{"compound": "tetragonal Rb₂CdGeSe₄", "space_group": "I4̄, tetragonal", "system": "strained +1.5% in shear between [100] and [001]", "method": "GW (G₀W₀@r²SCAN)", "theoretical lowest direct bandgap [eV]": 3.010}
{"compound": "orthorhombic ScTiO₃", "space_group": "Pmn2₁, orthorhombic", "method": "r²SCANh", "theoretical lowest direct bandgap [eV]": 0.912}
{"compound": "rhombohedral NaNCO", "space_group": "R3̄, rhombohedral", "method": "r²SCAN+D3(BJ)", "theoretical lowest direct bandgap [eV]": 5.509}
{"compound": "orthorhombic SrIn₂O₄ (strontium indate)", "space_group": "Ama2, orthorhombic", "system": "biaxially strained by +0.75% in the (001) plane", "method": "HSE06", "theoretical lowest direct bandgap [eV]": 2.827, "expt.": "unstrained SrIn2O4 (orthorhombic, Pnma): band gap = 3.8 eV (powder, UV-vis diffuse reflectance)"}
{"compound": "trigonal CdGeIn₂O₅", "space_group": "P3m1, trigonal", "method": "TASK", "theoretical lowest direct bandgap [eV]": 1.799}
{"compound": "tetragonal LiBGeO₄", "space_group": "I4̄, tetragonal", "system": "biaxially strained by +0.5% in the (110) plane", "method": "PBEsol", "theoretical lowest direct bandgap [eV]": 4.972}
{"compound": "monoclinic In₂HfBr₂I₄", "space_group": "C2/m, monoclinic", "system": "biaxially strained by +3% in the (100) plane, cell otherwise fixed", "method": "PBEsol", "theoretical lowest direct bandgap [eV]": 1.992}
{"compound": "tetragonal Sr₂CaPBi", "space_group": "P4/mmm, tetragonal", "system": "at 1.5 gigapascals", "method": "r²SCAN", "theoretical lowest direct bandgap [eV]": 0.366}
{"compound": "tetragonal Mg₂Ge₅ZnO₈", "space_group": "P4mm, tetragonal", "method": "HSE06", "theoretical lowest direct bandgap [eV]": 2.024}
{"compound": "trigonal Ca₂CN₂H₂", "space_group": "P3̄m1, trigonal", "system": "in the Sr₂CN₂H₂ lattice", "method": "AM05", "theoretical lowest direct bandgap [eV]": 3.627}
{"compound": "trigonal Ga₂P₂SnO₈", "space_group": "P3̄, trigonal", "method": "HSE06", "theoretical lowest direct bandgap [eV]": 4.684}
{"compound": "tetragonal Tl₃SeO₄F", "space_group": "I4/mcm, tetragonal", "method": "HSE06", "theoretical lowest direct bandgap [eV]": 4.269}
{"compound": "trigonal Zr₃PtS₈", "space_group": "P3̄m1, trigonal", "method": "HSE06+D3(BJ)", "theoretical lowest direct bandgap [eV]": 2.021}
{"compound": "tetragonal LiAlO₂ (lithium aluminate)", "space_group": "I4̄2d, tetragonal", "method": "N12", "theoretical lowest direct bandgap [eV]": 5.754}
{"compound": "SnTiO3", "space_group": "Amm2", "method": "HSE06", "theoretical lowest direct bandgap [eV]": 2.847}
{"compound": "Sc2In2As3F3", "space_group": "C2", "system": "on the lattice of Sc2In2P3F3", "method": "PBEsol", "remark": "doubtful: the gap is so narrow that the bands may be crossed or inverted", "theoretical lowest direct bandgap [eV]": 0.093}
{"compound": "monoclinic Na₂LaYS₄", "space_group": "P2/m, monoclinic", "method": "r²SCAN", "theoretical lowest direct bandgap [eV]": 2.815}
{"compound": "monoclinic Sr₂HfSe₄", "space_group": "P2₁/m, monoclinic", "method": "HSE06", "theoretical lowest direct bandgap [eV]": 2.971, "hole effective mass (harmonic mean over directions) [m0]": 1.020}
{"compound": "tetragonal ordered Zn₀.₆Hg₀.₄S₀.₈Se₀.₂", "space_group": "I4̄m2, tetragonal", "method": "HSE06", "theoretical lowest direct bandgap [eV]": 1.283}
{"compound": "C7H5Br2NO2", "space_group": "P-1", "system": "-1% uniaxial strain along [010]", "method": "M05-2X", "theoretical lowest direct bandgap [eV]": 6.498}
{"compound": "tetragonal Hf₃SnO₈", "space_group": "P4̄m2, tetragonal", "method": "LDA", "theoretical lowest direct bandgap [eV]": 2.597}
{"compound": "CdPb4S5", "space_group": "I4/mmm", "system": "on the lattice of CdPb4Se5", "method": "LDA", "theoretical lowest direct bandgap [eV]": 0.843}
{"compound": "GeHBr3", "space_group": "P63", "method": "revM06", "theoretical lowest direct bandgap [eV]": 6.612}
{"compound": "hexagonal InGaS₃", "space_group": "P6₁, hexagonal", "system": "uniaxial strain ∥ [0001]: -3%", "method": "HSE12s", "theoretical lowest direct bandgap [eV]": 3.390, "expt.": "unstrained InGaS3 (P61): band gap = 2.73 eV (imaging spectroscopic ellipsometry)"}
{"compound": "monoclinic C₂H₁₂Ga₂N₂", "space_group": "P2₁/c, monoclinic", "system": "at 1 gigapascals", "method": "HSE06+D3", "theoretical lowest direct bandgap [eV]": 6.034}
{"compound": "tetragonal Au₂InBS₄", "space_group": "I4̄, tetragonal", "system": "in the Ag₂InBS₄ lattice", "method": "HSE06", "theoretical lowest direct bandgap [eV]": 1.334}
{"compound": "triclinic GaNbO₄ (gallium niobate)", "space_group": "P1, triclinic", "method": "PBEsol", "theoretical lowest direct bandgap [eV]": 2.550}
{"compound": "hexagonal CeNiGe", "space_group": "P6₃/mmc, hexagonal", "method": "HSE06", "theoretical lowest direct bandgap [eV]": 0.621}
{"compound": "Cs2NiBrCl5", "space_group": "I4mm", "system": "+2.4% biaxial strain in the (001) plane, other dimensions held", "method": "HSE06", "theoretical lowest direct bandgap [eV]": 1.880, "E_strain [meV per atom]": 1.985, "mean in-plane stress σ∥ (positive = tensile) [GPa]": 0.483}
{"compound": "monoclinic Ag₂HgSiS₃Te", "space_group": "Cm, monoclinic", "method": "M08-SO", "theoretical lowest direct bandgap [eV]": 3.248}
{"compound": "monoclinic Ag₂CdSnSTe₃", "space_group": "Cc, monoclinic", "method": "PBEsol", "remark": "doubtful: the gap is so narrow that the bands may be crossed or inverted", "theoretical lowest direct bandgap [eV]": 0.114}
{"compound": "orthorhombic MgPbZn₂Te₄", "space_group": "Amm2, orthorhombic", "method": "ωB97X", "theoretical lowest direct bandgap [eV]": 5.601}